DFT results

- ordered Ta0.4Nb0.6 (Fmmm): HSE06 hybrid DFT volume 18.0 Å³/atom
- L12 Fe3Ge: PET-OMat-S (machine-learned potential) volume 12.0 Å³/atom [experiment: Fe3Ge (P63/mmc): volume 12.21 Å³/atom (diffraction)]
- Sc4Ni2ZnGa (R-3m): GGA-PBEsol volume 16.7 Å³/atom
- Ca6HfO8 (Fm-3m): MACE-MPA-0 (machine-learned potential) volume 14.8 Å³/atom
- LaZnIn (C2/m): r2SCAN meta-GGA volume 25.4 Å³/atom
- Sc6Ru3Ir2 (Immm): BEEF-vdW volume 18.1 Å³/atom
- ordered Hf0.5Zr1.5MoSi2 (Amm2): GGA-PBEsol volume 16.6 Å³/atom
- TiMoN (P4/nmm): HSE06 hybrid DFT volume 11.6 Å³/atom